Pt4Te4SSe3 [Cm] was studied in r2SCAN+rVV10 (remark: without LO-TO splitting), where its highest phonon wavenumber at q = 0 (without LO–TO splitting) equals 293 cm-1. BiAlO2S [P4mm] was studied in BEEF-vdW (remark: without LO-TO splitting), where its highest phonon wavenumber at q = 0 (without LO–TO splitting) equals 544 cm-1. V2S5 [P21/m] was studied in PET-MAD-S 1.6+D3(BJ) (machine-learned potential) (remark: without LO-TO splitting), where its highest phonon wavenumber at q = 0 (without LO–TO splitting) equals 527 cm-1. Within DFT (PBEsol), AuAsTe4 [C2/m] (at a pressure of 6 GPa) (remark: without LO-TO splitting) is found to have a highest phonon wavenumber at q = 0 (without LO–TO splitting) of 178 cm-1. CuRhPt4Al6 [I4/mmm] was studied in DFT (PBEsol) (remark: without LO-TO splitting), where its highest phonon wavenumber at q = 0 (without LO–TO splitting) equals 340 cm-1. Within HSE06 hybrid DFT, CaMnF6 [R-3] (-4.5% uniaxial strain along [0001]) (remark: without LO-TO splitting) is found to have a highest phonon wavenumber at q = 0 (without LO–TO splitting) of 658 cm-1. Within MACE-MPA-0 (machine-learned potential), SrMgZn2Al2 [P-3m1] (remark: without LO-TO splitting) is found to have a highest phonon wavenumber at q = 0 (without LO–TO splitting) of 246 cm-1. Within r2SCAN meta-GGA, MgHg3Se3Te [Pmm2] (remark: without LO-TO splitting) is found to have a highest phonon wavenumber at q = 0 (without LO–TO splitting) of 274 cm-1. Within PET-MAD-S 1.6 (machine-learned potential), HfAsBi [P4/nmm] (remark: without LO-TO splitting) is found to have a highest phonon wavenumber at q = 0 (without LO–TO splitting) of 191 cm-1. Within PET-OMAD-S (machine-learned potential), Cs2Ca2AsSb [P4mm] (remark: without LO-TO splitting) is found to have a highest phonon wavenumber at q = 0 (without LO–TO splitting) of 205 cm-1. Sc4Al2CN [P-3m1] was studied in DFT (PBEsol) (remark: without LO-TO splitting), where its highest phonon wavenumber at q = 0 (without LO–TO splitting) equals 563 cm-1. CsRb2Ir3S6 [Cm] (+2% biaxial (001) strain at constant perpendicular cell length) was studied in r2SCAN meta-GGA (remark: without LO-TO splitting), where its highest phonon wavenumber at q = 0 (without LO–TO splitting) equals 348 cm-1. Within PET-OMat-S (machine-learned potential), Ag3TaS2Te2 [C2] (on the lattice of Ag3BiS2Te2) (remark: without LO-TO splitting) is found to have a highest phonon wavenumber at q = 0 (without LO–TO splitting) of 368 cm-1. As measured, unstrained PbTiO3 (tetragonal, P4mm) has a highest zone-centre phonon of 794 cm⁻¹ (single crystal, A1(LO3) mode, Raman). tetragonal PbTiO3 [P4mm] (+0.75% shear strain between [001] and [100]) was studied in r2SCAN meta-GGA (remark: without LO-TO splitting), where its highest phonon wavenumber at q = 0 (without LO–TO splitting) equals 741 cm-1. Within SevenNet-0+D3(BJ) (machine-learned potential), MgAcSiBr [R-3m] (in the unit cell of MgAcGeBr) (remark: without LO-TO splitting) is found to have a highest phonon wavenumber at q = 0 (without LO–TO splitting) of 279 cm-1. Measurements on unstrained HfO2 (P21/c) find a highest zone-centre phonon of 773 cm⁻¹ (Raman scattering). cotunnite HfO2 [Pnma] (uniaxial strain ε = -1% along [010]) was studied in DFT (PBEsol) (remark: without LO-TO splitting), where its highest phonon wavenumber at q = 0 (without LO–TO splitting) equals 693 cm-1.